AlSc4N5 [I4/m], +1.5% uniaxial strain along [001]; PBEsol; atomic volume 11 Å³/atom
tetragonal CdSnPbS₃ [I4mm]; PBE; calculated band gap Eg 0.0 eV
trigonal PtRb₂C₂ [P3̄m1]; PBE (remark: without LO-TO splitting); highest Γ-point phonon frequency 1777 cm^-1; vs experiment: highest zone-centre phonon 1833 cm⁻¹ (powder, Raman)
PbSrZr2O6 [Pmm2]; PBE; atomic volume 15 Å³/atom
zinc blende HfC [F4̄3m], uniaxial strain ∥ [111]: +2.4%; PBE0@PBE (remark: doubtful: the step to a band edge, which was taken from another method's bands, may not hold here); calculated band gap Eg 1.5 eV
TaNbO5 [P2/m], +1% biaxial strain in the (100) plane, other dimensions held; r2SCAN (remark: doubtful); me* 0.72 m_0
CaH₄ZnO₄, ultrathin sheet, under an in-plane biaxial strain of -1%; HSE06@PBE; calculated minimum direct band gap 4.733 eV
AlAs; PBEsol; atomic volume 23 Å³/atom; vs experiment: volume 22.67 Å³/atom (diffraction)
rhombohedral ZnGeN₂ [R3m]; PET-OMAD-S+D3(BJ) (machine-learned potential) (remark: without LO-TO splitting); highest Γ-point phonon frequency 781 cm^-1; vs experiment: ZnGeN2 (Pna21): highest zone-centre phonon 785.9 cm⁻¹ (single crystal, polarized micro-Raman)
cubic Ru₃Ta [Pm3̄m]; MACE-MPA-0 (machine-learned potential); atomic volume 15 Å³/atom
fluorite TiO₂ [Fm3̄m]; PBEsol (remark: doubtful: it includes the strain energy of another functional's geometry); E_f -2.9 eV/atom; vs experiment: TiO2 (phase not stated): formation enthalpy -944.7 kJ/mol (298 K)
rhombohedral SbNiO₃ [R3]; PBE+U (remark: doubtful); me* 0.90 m_0
monoclinic SnSiO₄ [P2₁]; rigid-ion Morse (force field) (remark: doubtful: it relaxed to a cell whose proportions differ from the given one's by over 8%); isotropic shear modulus μ (Hill approximation) 30.16 GPa; Young's modulus (Voigt–Reuss–Hill average) 62.64 GPa; polycrystalline Poisson's ratio ν (Hill average) 0.038; polycrystalline longitudinal elastic wave velocity vl 3.954 km/s; transverse sound velocity vt of the polycrystalline aggregate 2.740 km/s; Debye temperature from elastic wave velocities 363.6 K
Sn3S2Se [P-3m1]; PET-MAD-S 1.6 (machine-learned potential); isotropic shear modulus μ (Hill approximation) 27.22 GPa; Young's modulus (Voigt–Reuss–Hill average) 69.81 GPa; elastic modulus C11 88.53 GPa; elastic modulus C12 30.31 GPa; elastic modulus C13 41.67 GPa; elastic modulus C33 75.99 GPa
SnC [P3m1]; PBEsol; average DOS within approximately ±0.2 eV of the Fermi level 0.112 states/eV per atom
rhombohedral Hf₇CN₆ [R3̄m]; PET-OMat-S (machine-learned potential) (remark: without LO-TO splitting); highest Γ-point phonon frequency 606 cm^-1